With LDA+SOC, we obtain for SrZnSi3 (I4mm) (on the lattice of SrAuSi3) (remark: doubtful) a density of states within about 0.2 eV of the Fermi level of 0.335 states/eV per atom.

Calculations on CsAuSe (Cmcm) with r²SCAN yield a volume of 37 Å³/atom. When it is measured, the volume is 35.34 Å³/atom (diffraction).

Calculations on CdS (P6_3mc) (+1% biaxial strain in the (10-10) plane) with Stillinger-Weber (force field) yield an energy relative to the unstrained cell of 2.040 meV/atom and a mean in-plane stress, positive in tension of 1.285 GPa.

Calculations on a nanosheet of Mo2Te3S (+1.2% biaxial strain in its plane) with PBEsol yield a lowest optical phonon at the zone centre (negative if imaginary) of 85.51 cm⁻¹.

Calculations on cubic perovskite YAlO3 with PBEsol yield a mean electron effective mass of 0.46 m_e.

With PET-OMat-S (machine-learned potential), we obtain for Nb2CuAl (Pmmm) a volume of 16 Å³/atom.

Calculations on Hf4CN3 (Pm-3m) with SCAN yield a density of states within about 0.2 eV of the Fermi level of 0.256 states/eV per atom.

Calculations on Na2Be2O3 (P21/c) with r²SCAN yield a volume of 9 Å³/atom.

With CHGNet 0.3.0 (machine-learned potential), we obtain for HfZrTi2Se8 (Pmm2) (+1% biaxial strain in the (001) plane) an energy relative to the unstrained cell of 1.728 meV/atom and a mean in-plane stress, positive in tension of 1.047 GPa.

Calculations on ScGaAlInO6 (R3) (+1.5% uniaxial strain along [0001]) with LDA (remark: without LO-TO splitting) yield a highest zone-center phonon frequency of 680 cm-1.

Calculations on Ti2Si3C5 (P3m1) (+2.4% uniaxial strain along [1-100]) with GW (G0W0@PBE) yield a calculated band gap of 1.4 eV.

With PBE, we obtain for VTaC2 (P-6) (+2.4% biaxial strain in the (11-20) plane, other dimensions held) (remark: doubtful: the average over energy may be far from the value at the Fermi level itself, and can even change the other way) a density of states within about 0.4 eV of the Fermi level of 0.559 states/eV per atom.

With PBEsol, we obtain for In2SbAs (P-4m2) a density of 5.641 g/cm³, a mean distance to the nearest neighbour of 2.702 Å, a lattice constant a of 4.461 Å, a lattice constant c of 6.305 Å and a mean distance from the Sb site to its 4 nearest neighbours of 2.794 Å.

Calculations on Si6Ge3CSn2 (P1) (+2% biaxial strain in the (010) plane) with PBEsol yield an energy relative to the unstrained cell of 8.370 meV/atom and a mean in-plane stress, positive in tension of 3.068 GPa.

Calculations on LaInSb (I4_1md) (on the lattice of LaInBi) with revPBE yield a density of states within about 0.2 eV of the Fermi level of 0.483 states/eV per atom.

With PBEsol, we obtain for TaNbCN (R3m) (+2% biaxial strain in the (0001) plane) a strain normal to the (0001) plane of -1.589 %.

Calculations on W7Mo (P-4m2) (+2% uniaxial strain along [110]) with TPSS yield a calculated band gap of 0.0 eV.

Calculations on PdTe2 (P-3m1) (+3.6% biaxial strain in the (0001) plane, other dimensions held) with r²SCAN yield a calculated band gap of 0.0 eV. Experimentally, unstrained PdTe2 (C6, P-3m1) has a band gap of 0 eV (a metal, no gap).

Calculations on C3Si5 (Cm) (at 8 GPa) with PBE yield a density of states within about 0.2 eV of the Fermi level of 0.299 states/eV per atom.

Calculations on BaSr2Hf3O9 (P-3m1) with PBEsol (remark: doubtful: it includes the strain energy of another functional's geometry) yield a formation energy of -3.5 eV/atom.

With PBEsol, we obtain for MgZn4O5 (C2/m) (-0.5% biaxial strain in the (001) plane) a volume of 10 Å³/atom.

Calculations on hcp La (-0.8% biaxial strain in the (0001) plane) with TPSS yield a density of states within about 0.2 eV of the Fermi level of 1.916 states/eV per atom and a mean Fermi velocity of 3.524 10⁵ m/s.

With PET-OMat-S (machine-learned potential), we obtain for Sc2TiS4Cl2 (I4/mmm) a shear modulus (Hill average) of 21.81 GPa, a Young's modulus (Hill average) of 55.94 GPa, an elastic constant C11 of 88.31 GPa, an elastic constant C12 of 38.62 GPa, an elastic constant C13 of 12.09 GPa and an elastic constant C33 of 86.68 GPa.

Calculations on perovskite YCrO3 (+2% biaxial strain in the (100) plane) with PBE+U (remark: not the ground state) yield a largest spin moment on one atom of 2.808 μB. Experiment gives unstrained YCrO3 (Pnma) an ordered moment of 2.96 μB (for Cr, 4.2 K).